Ni7AlP [Pmmm]; DFT (r2SCAN); ΔHf: -0.36 eV atom⁻¹
AgInSi2As4 [I-4]; DFT (r2SCAN); ΔHf: -0.14 eV atom⁻¹
ZnBeSnSiN4 [Pc]; DFT (r2SCAN); ΔHf: -0.71 eV atom⁻¹
silver sulfide [P212121]; r2SCANh; ΔHf: -0.14 eV atom⁻¹; vs measured: Ag2S (rhombic, P21/c): formation enthalpy -32 kJ/mol (298 K)
lanthanum [C2/m]; r2SCAN+rVV10; ΔHf: -0.02 eV atom⁻¹
K3Ir6Ge5Si [Imm2]; DFT (r2SCAN); ΔHf: -0.39 eV atom⁻¹
Zn2SbI [I-42d]; r2SCAN+rVV10; ΔHf: -0.24 eV atom⁻¹
CoPt [Cmcm]; DFT (r2SCAN); ΔHf: -0.11 eV atom⁻¹; vs measured: CoPt (P4/mmm): formation enthalpy -25 kJ/mol, or -0.13 eV/atom (thermochemical compilation)
CoPSe [Pbca]; r2SCAN+rVV10; ΔHf: -0.47 eV atom⁻¹
Rb2SnSi3O9 [P63/m]; DFT (r2SCAN); ΔHf: -2.68 eV atom⁻¹
Nb2S3 [P-31m]; DFT-PBEsol; ΔHf: -1.23 eV atom⁻¹
La2Hf3NTe2 [I4/mmm]; DFT (r2SCAN); ΔHf: -1.26 eV atom⁻¹
ZrGe2Te4 [Cmmm]; r2SCAN+rVV10; ΔHf: -0.44 eV atom⁻¹
ZrTa7V7WO40 [P1]; r2SCANh; ΔHf: -2.82 eV atom⁻¹
Lu6WO12 [R-3]; DFT (r2SCAN); ΔHf: -3.58 eV atom⁻¹
Nb7Mo4ReO32 [P1]; hybrid DFT (HSE06); ΔHf: -2.32 eV atom⁻¹
Rb3BaGd2Lu2O7N [Cm]; r2SCAN+rVV10; ΔHf: -2.75 eV atom⁻¹
CsRh2Al9 [P6/mmm]; DFT (r2SCAN); ΔHf: -0.45 eV atom⁻¹
Nb2O5 [Pmmn]; hybrid DFT (HSE06); ΔHf: -2.75 eV atom⁻¹; vs measured: Nb2O5 (phase not stated): formation enthalpy -1901 kJ/mol (298 K)
silver arsenate [P-43n]; DFT (r2SCAN); ΔHf: -0.75 eV atom⁻¹; vs measured: formation enthalpy -634 kJ/mol (powder, 298 K, tabulated standard enthalpy)
Hg3Te2Se [C2]; r2SCANh; ΔHf: -0.23 eV atom⁻¹
CsSc4Se6 [P2/m]; DFT-PBEsol; ΔHf: -1.70 eV atom⁻¹
CaHf4Ge4 [P21/c]; DFT (r2SCAN); ΔHf: -0.72 eV atom⁻¹
RbBa2La18Cu32Au6 [R-3m]; DFT (r2SCAN); ΔHf: -0.30 eV atom⁻¹